Formula  Space group  System  Theory  Remark  Result  lab value
Ni2PtF8  C2/m  (001) surface, 8.3 Å film  PBEsol  not the ground state  E_vac − E_VBM 6.7 eV  -
Ba2Zn2O2SeTe  P3m1  (11-20) surface, 10.5 Å film  r2SCAN+D3(BJ)-ATM  -  electron affinity 1.8 eV  -
(001) Mo₂Nb surface  I4/mmm, tetragonal  19.1-Å-thick slab  optPBE-vdW  -  surface energy σ 3.7 J/m2  -
(100) Ni₃Ru₄ surface  C2/m, monoclinic  8.5-Å-thick slab  MS-PBEl  -  density of electronic states g(E) within roughly 0.2 eV on either side of the Fermi level 1.348 states/eV per atom  -
CsBF4  Pnma  -  r²SCAN  -  ΔEf -3.3 eV per atom  formation enthalpy = -1888 kJ/mol (298.15 K, National Bureau of Standards critical evaluation of thermochemical measurements)
Mg5Ni  P-62m  neutral Mg vacancy (next to 9 Mg and 3 Ni), 36-atom cell  r²SCAN  -  density of electronic states g(E) within roughly 0.4 eV on either side of the Fermi level 0.461 states/eV per atom  -
ReW₂O₉  Cmmm, orthorhombic  Re(W) (q = 0) defect, 24-atom cell, μi = μi(pure element)  AM05  doubtful: it includes the strain energy of another functional's geometry  formation energy 2.1 eV  -
Al₃Ga₃As₄Sb₂  P3m1, trigonal  Ga(Al) (q = 0) defect (site 3 of 3), 48-atom cell, μi = μi(pure element)  MACE-MPA-0 (machine-learned potential)  -  formation energy 0.1 eV  -
(101̄0) BiAgCa surface  P6₃mc, hexagonal  16.7-Å-thick slab  LDA  -  calculated Eg 0.0 eV  -
CuFe₂Zr₂  C2/c, monoclinic  -  PET-OMat-S (machine-learned potential)  -  volume per atom 16 Å3/atom  -
AlGa₃Ni₃Pd  R3, rhombohedral  Va(Al) (q = 0) defect, supercell size: 32 atoms  r²SCAN  -  avg. 1NN radial relaxation around the defect (+ outward, − inward) -0.017 Å; max. displacement of host atoms 0.108 Å  -
γ-GaSe  R3m  In substituting for Ga (site 2 of 2), 1 in 14  r2SCAN0  -  calculated largest spacing between adjacent energy levels near the Fermi level 2.715 eV; calculated E_gap (HOMO-LUMO) 2.715 eV  undoped GaSe (R3m): band gap = 2.0 eV
(001) WTi₃ surface  Cmcm, orthorhombic  6.6-Å-thick slab  r²SCAN  -  surface energy σ 2.2 J/m2  -
AlPTe₂Se₂  P1, triclinic  -  WC  doubtful: it relaxed to a cell whose proportions differ from the given one's by over 8%  volume per atom 29 Å3/atom  -
(001) Ir₂Cr surface  Cmcm, orthorhombic  8.5-Å-thick slab  HSE06  -  density of electronic states g(E) within roughly 0.2 eV on either side of the Fermi level 0.785 states/eV per atom  -
Sn₃Pt₇  C2/m, monoclinic  -  r²SCAN  -  density of electronic states g(E) within roughly 0.2 eV on either side of the Fermi level 0.240 states/eV per atom  -
VTaMgO₆  Cm, monoclinic  -  HSE06  -  calculated Eg 3.9 eV  -
Ni₆GeTe₂  I4mm, tetragonal  -  HSEsol  -  density of electronic states g(E) within roughly 0.2 eV on either side of the Fermi level 0.413 states/eV per atom  -
TiTl₂LiCl₆  -  thin film exposing the (101̄0) face, ~12 Å thick, indexed on the ordered crystal's axes, outermost Cl replaced by I  r²SCAN  -  E_vac − E_VBM 4.9 eV  -
GaPdBa  -  thin film exposing the (110) face, ~10 Å thick, indexed on the ordered crystal's axes, outermost Ba replaced by La  HISS  -  electron work function 2.7 eV  -
Zr5NiSb3  P63/mcm  Co substituting for Ni, 25% Co  HSE06  -  density of electronic states g(E) within roughly 0.4 eV on either side of the Fermi level 0.484 states/eV per atom  -
(100) In₂Pd₇Ba₃ surface  C2/m, monoclinic  14.0-Å-thick slab  r2SCAN+SOC  -  calculated Eg 0.0 eV  -
Rb2CuAuCl2Br4  I4/mmm  (100) surface, 14.8 Å film  r²SCAN  -  electron affinity 5.4 eV  -
Au3Ag2Zn2  C2/m  Mg substituting for Zn, 1 in 8  PET-MAD-S 1.6 (machine-learned potential)  -  energy of substitution -0.8 eV  -